With PBEsol, we obtain for tetragonal BaCaIn2Al2Te8 (P422, #89) (-2% (001) biaxial strain) (remark: doubtful) a relative permittivity εr (electronic contribution, averaged over directions) of 9.834 and a direction-averaged n(0) of 3.136. With rMS-RPBEl, we obtain for tetragonal YCr2Ga2C (P4/mmm, #123) a cell volume per atom of 15 Å3/atom. Calculations on tetragonal W2Mn3CoGa2 (I4mm, #107) with PBEsol yield a mean density of states in a window of roughly ±0.4 eV centred on EF of 0.635 states/eV per atom, a polycrystalline shear modulus in the Voigt-Reuss-Hill approximation of 114.8 GPa, an isotropic Young's modulus in the Voigt–Reuss–Hill (VRH) scheme of 298.5 GPa, an ω_max(Γ) of the simulation cell of 313.4 1/cm, a Hill-averaged Poisson ratio of 0.300 and a vL (polycrystal) of 5.737 km/s. Calculations on monoclinic YAgGe2S4 (P2/m, #10) with TM yield a calculated lowest direct band-gap energy E_dir of 0.769 eV. Calculations on rhombohedral Cu3S2 (R32, #155) with HSE06 yield a calculated Eg of 0.0 eV. Calculations on rhombohedral CuTaO3 (R-3, #148) with PBEsol (remark: without LO-TO splitting) yield a highest phonon wavenumber at q = 0 (without LO–TO splitting) of 690 1/cm. With r2SCAN, we obtain for tetragonal VGeBi (I4mm, #107) a volumetric mass density of 9.437 g/cm3, a mean NN distance of 2.656 Å, a cell parameter a of 3.407 Å, a c-axis lattice parameter of 10.08 Å and a ⟨dNN⟩ (Bi site, 10-fold coordination) of 3.139 Å. In experiments on Al0.5In0.5N (alloy, wurtzite, P63mc), the optical gap is 2.56 eV (film, sputtered on sapphire, degenerate n-type 10^20-10^21 cm-3, Burstein-Moss shifted). Calculations on rhombohedral InAlN2 (R3m, #160) (-0.8% (10-10) biaxial strain) with DD-RSH-CAM yield a calculated Eg of 2.2 eV. With r2SCAN, we obtain for tetragonal NaBaSF (P4/nmm, #129) a calculated lowest direct band-gap energy E_dir of 3.913 eV. With BEEF-vdW, we obtain for tetragonal ZnSiN2 (I-42d, #122) (remark: without LO-TO splitting) a highest phonon wavenumber at q = 0 (without LO–TO splitting) of 861 1/cm. With r2SCAN, we obtain for BaAuAgSnGe (C2) a mean density of states in a window of roughly ±0.2 eV centred on EF of 0.343 states/eV per atom. With HSE06, we obtain for tetragonal Y2HfN3 (I4/mmm, #139) a formation energy from the elements of -1.8 eV per atom. Calculations on orthorhombic Mn5Ga (Cmmm, #65) with PET-OMat-S (machine-learned potential) yield a cell volume per atom of 12 Å3/atom. Calculations on layered hexagonal MgMoN2 with PBEsol yield a frequency of the lowest Γ-point optical mode (negative values denote imaginary frequencies) of 122.5 1/cm, a relative permittivity εr (electronic contribution, averaged over directions) of 11.45 and a direction-averaged n(0) of 3.384. As measured, unstrained GeO2 (P42/mnm) has an electronic permittivity of 4.1 (in the basal plane). As measured, unstrained GeO2 (tetragonal, rutile, P42/mnm) has a refractive index of 2.05. Calculations on rutile GeO2 (-0.75% (110) biaxial strain) with r2SCAN yield a frequency of the lowest Γ-point optical mode (negative values denote imaginary frequencies) of 159.6 1/cm, a relative permittivity εr (electronic contribution, averaged over directions) of 3.954 and a direction-averaged n(0) of 1.988. Calculations on monoclinic Ba2Y2O5 (C2/m, #12) with MACE-MPA-0 (machine-learned potential) yield a formation energy from the elements of -3.2 eV per atom.